Simulation summary

WMoSe4 (Pmmn, No. 59), ultrathin sheet, 3L | PBE+D3(BJ) | IP: 4.91 eV
LiYGa4 (P-6m2), Hf substituting for Y, 25% Hf | AM05 (remark: doubtful) | density of electronic states g(E) within roughly 0.4 eV on either side of the Fermi level: 0.225 states/eV per atom
Sr4Al3GaGe4 (P-6m2, No. 187) | r²SCAN | formation enthalpy: -0.58 eV atom⁻¹
tetragonal TlInTe2 | PBEsol (remark: doubtful: the gap is so narrow that the bands may be crossed or inverted) | calculated bandgap energy: 0.12 eV [lab value: band gap 0.86 eV (indirect)]
Ga5AlN6 (P31m), C substituting for N (site 3 of 3), 16.7% C | PBE | unit-cell parameter a: 5.571 Å | c lattice constant: 5.278 Å | mean dopant–neighbour distance over the 4 closest atoms: 1.978 Å | volume change per atom: 2.174 %
B12GeC2 (Cm, No. 8) | PBEsol | effective mass of electrons: 0.43 m_0
t-LaNbO4(001), film thickness 11.5 Å | PBEsol | average nearest-neighbor distance: 1.952 Å | slab thickness between the outermost nuclei: 10.36 Å | shortest nearest-neighbor distance: 1.822 Å
LaNi2Ge2 (I4/mmm), (100) surface, 8.3 Å film | PBEsol | average nearest-neighbor distance: 2.448 Å | slab thickness between the outermost nuclei: 6.608 Å | shortest nearest-neighbor distance: 2.317 Å
CdHgZn3S5 (Cm), neutral Zn vacancy (site 1 of 3), 30-atom cell | PBEsol | mean outward relaxation of the nearest neighbours around the defect: -0.037 Å | maximum displacement of a host atom from its unrelaxed position: 0.287 Å
SnGeSi6O16 (Fmmm, No. 69) | PBE | formation enthalpy: -2.23 eV atom⁻¹
MnGaGe (P4/nmm), (100) surface, 3.9 Å film | PBE | magnetic moment: 1.07 Bohr magnetons per atom
Cd2Zn5O7 (R3m, No. 160), neutral point defect Va_{O} (site 6 of 7), calculated in a cell of 42 atoms | PBE | mean outward relaxation of the nearest neighbours around the defect: -0.137 Å | maximum displacement of a host atom from its unrelaxed position: 0.441 Å
NaKCl2(11-20) (R-3m, No. 166), film thickness 6.4 Å | revPBE | EA: 1.52 eV
ZnSnSb2 (P-4m2), (001) surface, 18.8 Å film | PBEsol | density of electronic states g(E) within roughly 0.2 eV on either side of the Fermi level: 0.288 states/eV per atom
TiNb2MoSi8 (C222), neutral Si vacancy (next to 1 Mo, 2 Nb, 9 Si and 2 Ti), 24-atom cell, from the pure elements | PBE (remark: doubtful: it includes the strain energy of another functional's geometry) | E_form: 1.75 eV
Al3In (R-3m, No. 166), point defect Sn_{In}, doped with 11.1% tin and biaxially strained by -1.5% in the (111) plane | PBE | unit-cell parameter a: 5.923 Å
HfTi2WSi8 (Pm, No. 6) | PBEsol | density of electronic states g(E) within roughly 0.4 eV on either side of the Fermi level: 0.398 states/eV per atom
ZrSn3S8 (C2/m, No. 12), ultrathin sheet, 2L | r2SCAN+D3(BJ) | EA: 5.81 eV
CaCdF4(100) (Pmmn, No. 59), film thickness 5.8 Å | PET-MAD-S 1.6 (machine-learned potential) | E_surf: 0.78 J m-2
rock-salt SnTe (Fm-3m) | PBEsol | atomic volume: 30.9 A^3/atom [lab value: volume 31.55 Å³/atom (diffraction)]
Nb5Te4(001) (I4/m, No. 87), film thickness 5.5 Å | PBEsol | average nearest-neighbor distance: 2.710 Å | slab thickness between the outermost nuclei: 4.067 Å | shortest nearest-neighbor distance: 2.500 Å
SnSi5 (P3m1, No. 156), neutral point defect Va_{Si} (site 5 of 5), calculated in a cell of 24 atoms | PBEsol | calculated energy gap between occupied and unoccupied states: 0.000 eV
TiNbCo4 (F-43m, No. 216), point defect Hf_{Nb}, on 1 of 4 sublattice sites | PBEsol | density of electronic states g(E) within roughly 0.4 eV on either side of the Fermi level: 1.416 states/eV per atom | spin polarization ratio near the Fermi energy: -5.40 %
Cs2GeCl6(111) (Fm-3m, No. 225), film thickness 5.7 Å | PET-MAD-S 1.6 (machine-learned potential) | E_surf: 0.10 J m-2
BaAl4(100) (I4/mmm, No. 139), film thickness 11.4 Å | PBE | average nearest-neighbor distance: 2.860 Å | slab thickness between the outermost nuclei: 9.366 Å | shortest nearest-neighbor distance: 2.670 Å
beta-GaN(110), film thickness 11.1 Å | HSE06@PBE | calculated smallest valence-to-conduction band gap at the same k-point: 2.836 eV [lab value: bulk GaN (zincblende, F-43m): band gap 3.3 eV (0 K)]
FeTe2, (010) surface slab, thickness ≈ 9 Å | PBEsol | magnetic moment: 0.31 Bohr magnetons per atom
YGaN2 (P-4m2, No. 115), point defect Ca_{Y}, on 1 of 8 sublattice sites | PBEsol | calculated widest DOS gap near the Fermi level E_F: 0.493 eV | calculated energy gap between occupied and unoccupied states: 0.000 eV
MnSnCl6 (R3, No. 146) | PBE (remark: doubtful) | hole effective mass (harmonic mean over directions): 6.723 m_0
SnPtSSe3, sheet | r²SCAN (remark: doubtful) | EA: 4.88 eV
monoclinic GaAlO3(100), film thickness 5.9 Å | PET-MAD-S 1.6 (machine-learned potential) | E_surf: 0.77 J m-2
ScBN2 (C2/m, No. 12) | PBE | density of electronic states g(E) within roughly 0.2 eV on either side of the Fermi level: 0.113 states/eV per atom